- tetragonal TiFe3In2 (P4/mmm): PET-OMat-S (machine-learned potential) (remark: without LO-TO splitting) highest Γ-point phonon frequency 221 cm-1
- Na2Se5 (C2/m): hybrid DFT (HSE06) theoretical energy band gap 1.12 eV
- trigonal AgNiRhCl6 (P-31m): rev-vdW-DF2 average volume per atom 21.4 Å^3/atom
- NbCo4Pt (F-43m), +3% biaxial strain in the (001) plane: DFT-PBEsol (remark: doubtful) E_MCA (positive: easy axis, negative: easy plane) 0.108 meV per atom, E_MCA/V (easy axis positive) 1.395 MJ/m³
- monoclinic CsInAs (C2/m): TM theoretical energy band gap 0.57 eV
- rhombohedral zinc diphosphide (R3m), on the lattice of HgP2: optPBE-vdW theoretical min. direct gap 0.939 eV [experiment: unstrained ZnP2 (P41212): smallest direct gap 2.46 eV (optical spectra)]
- BaCaPH (P63mc): GW (G0W0 from HSE06) theoretical min. direct gap 3.050 eV
- tetragonal MgTl2CdF6 (P4/mmm), at 6 GPa: vdW-DF-cx theoretical energy band gap 3.56 eV